Calculated properties

Q: What does GFN1-xTB (tight binding) give for WSSe (R3m, no. 160) (ε_biax = +0.75% in the (0001) plane)?
A: The volume is 17.7 Å³/atom.

Task: estimate the SevenNet-0 (machine-learned potential) result for TiCoNiSi6 (titanium cobalt nickel silicide) (P3m1, no. 156).
Answer: volume 14.2 Å³/atom

Q: What does rigid-ion Morse (force field) give for α-LiAlO2 (R-3m) (+1% biaxial strain in the (11-20) plane, other dimensions held)?
A: The energy relative to the unstrained cell is 2.061 meV/atom and the mean in-plane stress, positive in tension is 4.044 GPa.

In the lab, unstrained MnSe (NaCl type, Fm-3m) shows a band gap of 2.5 eV.
Task: estimate the DFT (PBE) result for NiAs-type MnSe (P6_3/mmc, no. 194) ((0001)-plane biaxial strain: +3%, cell clamped out of plane).
Answer: theoretical band gap 0.35 eV

Task: estimate the WC result for a 2D sheet of CoNiO4 (cobalt nickel oxide).
Answer: net magnetic moment 0.16 μB/atom

Task: estimate the rigid-ion Morse (force field) result for ordered ZnSn0.5Ge0.5O3 (R3, no. 146) ((0001)-plane biaxial strain: +1.5%, cell clamped out of plane).
Answer: energy relative to the unstrained cell 6.814 meV/atom and mean in-plane stress, positive in tension 6.874 GPa

Q: What does rSCAN give for N-melilite (Y2Si3N4O3)?
A: The theoretical band gap is 3.25 eV.

Q: What does vdW-DF2 give for TiPtTe4 (titanium platinum telluride) (P2/m, no. 10) (at 6 GPa)?
A: The density of states within about 0.2 eV of the Fermi level is 0.530 states/eV per atom, the spin polarisation near the Fermi level is 21.01 % and the largest spin moment on one atom is 0.185 μB.

Task: estimate the MACE-MPA-0 (machine-learned potential) result for ScGaAl2O6 (Cm).
Answer: volume 10.9 Å³/atom

Q: What does MEAM (force field) give for wurtzite AlN (P6_3mc, no. 186) (ε_biax = -2.4% in the (10-10) plane)?
A: The energy relative to the unstrained cell is 10.24 meV/atom and the mean in-plane stress, positive in tension is -6.389 GPa.

Q: What does DFT-LDA give for ordered Ga0.5Al0.5N (Pmc2_1, no. 26) (remark: without LO-TO splitting)?
A: The highest zone-center phonon frequency is 731 cm-1.

Q: What does DFT-LDA give for a 2D sheet of Bi2Te2Se?
A: The theoretical band gap is 0.80 eV.

Task: estimate the PBE+D3(BJ) result for BiSbTe3 (R3m, no. 160) (uniaxial strain ∥ [11-20]: -0.75%).
Answer: lattice constant a 4.328 Å, lattice constant c 30.13 Å, density 7.306 g/cm³, mean distance to the nearest neighbour 3.060 Å, shortest distance from Sb to its first shell of neighbours 3.009 Å and longest distance from Sb to its first shell of neighbours 3.160 Å

Task: estimate the DFT (PBE) result for Zn2HgSeTe2 (I-4m2, no. 119) (remark: doubtful: the gap is so narrow that the bands may be crossed or inverted).
Answer: theoretical band gap 0.09 eV

Task: estimate the r2SCAN meta-GGA result for ordered Mg0.5Zn0.5Se0.5Te0.5 (Pmm2, no. 25).
Answer: mean electron effective mass 0.18 m_e

Q: What does r2SCAN meta-GGA give for TaTiRe2 (P2/m) (-1% biaxial strain in the (001) plane)?
A: The theoretical band gap is 0.00 eV.

Task: estimate the HSE06@PBE result for AlBN2 (R3m, no. 160) (ε_biax = +1% in the (0001) plane).
Answer: theoretical band gap 4.57 eV

Task: estimate the HSE06 hybrid DFT result for HgAu2SiTe4 (I-42m, no. 121).
Answer: theoretical band gap 0.00 eV

Experimentally, unstrained CuInW2O8 (C2/c) has a volume of 11.68 Å³/atom (diffraction).
Task: estimate the DFT (PBE) result for CuInW2O8 (copper indium tungsten oxide) (P2, no. 3) (uniaxial strain ∥ [001]: -2%).
Answer: volume 12.1 Å³/atom

Measurements on Al0.5In0.5N (alloy, wurtzite, P63mc) find an optical gap of 2.56 eV (film, sputtered on sapphire, degenerate n-type 10^20-10^21 cm-3, Burstein-Moss shifted).
Q: What does BLYP give for InAlN2 (Pmc21) (+2.4% biaxial strain in the (001) plane, other dimensions held)?
A: The theoretical band gap is 1.24 eV.

Task: estimate the DFT (PBEsol) result for GaLu3O6 (gallium lutetium oxide) (R3, no. 146).
Answer: density 9.416 g/cm³, mean distance to the nearest neighbour 2.067 Å, lattice constant a 5.435 Å and lattice constant c 14.28 Å

Task: estimate the PET-OMat-S (machine-learned potential) result for B4NP2As (Amm2, no. 38) (remark: without LO-TO splitting).
Answer: highest zone-center phonon frequency 906 cm-1

Task: estimate the DFT (PBEsol) result for RbMnSb (rubidium manganese antimonide) (P4/nmm, no. 129) (ε_biax = -1.5% in the (001) plane) (remark: doubtful).
Answer: hole mass (harmonic mean over directions) 0.658 m_e

Q: What does DFT (PBE) give for Pb3SrS2Se2 (R-3m, no. 166)?
A: The mean electron effective mass is 0.18 m_e.

Q: What does DFT (PBE) give for ordered AgCl0.5Br0.5 (P3m1, no. 156)?
A: The theoretical band gap is 1.14 eV.

Q: What does DFT (PBE) give for tetra-auricupride (CuAu) (ε_biax = +1% in the (001) plane)?
A: The lowest optical phonon at the zone centre (negative if imaginary) is 145.7 cm⁻¹.

Task: estimate the DFT (PBEsol) result for Al3AsSb2 (P3m1, no. 156).
Answer: transverse speed of sound in a polycrystal 2.766 km/s and elastic Debye temperature 305.1 K

Q: What does DFT-LDA give for ordered Ga0.5In0.5Sb (P3m1, no. 156)?
A: The volume is 30.7 Å³/atom.

Measurements on YAlO3 (P63/mmc) at ambient pressure find a volume of 12.34 Å³/atom (diffraction).
Q: What does DFT (PBEsol) give for cubic perovskite YAlO3 (Pm-3m) (at 2.5 GPa)?
A: The volume is 9.9 Å³/atom.

Task: estimate the DFT-LDA result for ordered Ga0.8Al0.2P (R3m, no. 160) (ε_biax = -0.75% in the (0001) plane).
Answer: mean electron effective mass 0.38 m_e

Q: What does DFT (PBEsol) give for WTa3O8 (tungsten tantalum oxide) (Cm, no. 8) (at 6 GPa)?
A: The density of states within about 0.4 eV of the Fermi level is 0.234 states/eV per atom.

Q: What does HSE06@PBE give for KPt2S3 (potassium platinum sulfide) (R-3m, no. 166)?
A: The theoretical band gap is 2.13 eV.